DFT results

[PBE+rVV10L] InGaN2 in #33 (remark: doubtful: it includes the strain energy of another functional's geometry): E − E(R-3m) = -345.0 meV/atom
[PET-OMAD-S (machine-learned potential)] beta-MoB, at 5 gigapascals: cell volume per atom = 10.0 Å^3/atom [measured: MoB (I41/amd) at ambient pressure: volume 10.23 Å³/atom (diffraction)]
[PET-OMAD-S (machine-learned potential)] InN, biaxially strained by -0.75% in the (0001) plane: wavenumber of the lowest-lying optical phonon at the Brillouin zone centre (negative if imaginary) = 76.77 cm⁻¹
[EAM (force field)] L1₂-ordered Pt3Ag: bulk modulus K = 258 GPa
[PBE] In2O3 in #60, biaxially strained by +1% in the (001) plane (remark: doubtful): hole conductivity effective mass (directional harmonic mean) = 2.483 m_e
[LDA] SnGe2C3 in #9, P1 ordering (remark: doubtful: it includes the strain energy of another functional's geometry): energy per atom referenced to the Imm2 atomic arrangement = -2.137 meV/atom
[PBE+D3(BJ)+U] orthorhombic ZnSiN2 in #33, biaxially strained by -0.5% in the (001) plane (remark: doubtful): hole conductivity effective mass (directional harmonic mean) = 1.276 m_e
[PBEsol] Hf4NbN5 in R-3m, on the lattice of Ti4NbN5: avg. NN distance rNN = 2.117 Å, average of the 6 shortest interatomic distances from the Hf site = 2.124 Å
[SevenNet-l3i5 (machine-learned potential)] TaVS2 in #166 (remark: doubtful: it relaxed to a cell whose proportions differ from the given one's by over 8%): shear modulus (VRH average) = 46.32 GPa, modulus of elasticity (Hill average) = 126.8 GPa, c11 = 244.8 GPa, c12 = 125.8 GPa, c13 = 129.2 GPa, c33 = 199.0 GPa
[PBE] CeCuBi in #216 (remark: doubtful): N(E) within ~0.2 eV of EF = 2.829 states/eV per atom, electron spin polarization in an energy window around EF = 67.49 %
[WC] LiInO2 in #194, at 4 gigapascals: H − H(P-6m2) = 57.10 meV/atom
[MACE-MPA-0 (machine-learned potential)] ScCu2GaO4 in #164, under uniaxial strain of +1.6% in the [0001] direction, other dimensions fixed: total energy per atom referenced to zero strain = 3.358 meV/atom, σ_uniaxial (tensile > 0) = 5.355 GPa
[PBEsol] Sn2VSe6, 2D slab, biaxial in-plane strain ε = +3%: calculated energy gap = 0.00 eV
[PBEsol] GeTiO4 in #4: cell volume per atom = 18.6 Å^3/atom
[GFN1-xTB (tight binding)] zinc-blende AlP in F-43m (remark: without LO-TO splitting): top zone-centre optical mode = 369 cm⁻¹ [measured: zone-centre TO phonon 13.2 THz]
[PBEsol] MgZnO2 in #187, biaxially strained by -1.5% in the (10-10) plane: cell volume per atom = 11.1 Å^3/atom